compound  symmetry  system  method  calculated smallest direct gap [eV]  experiment
antimony pentoxide  P21/c, monoclinic  +0.8% isotropic strain within the (100) plane  HSE06  1.818  -
ordered Mg0.25Zn0.75O  P3m1, trigonal  -1.6% isotropic strain within the (0001) plane  GW (G₀W₀@PBEsol)  2.498  Mg0.25Zn0.75O (alloy, P63mc): band gap 3.83 eV (film, optical absorption)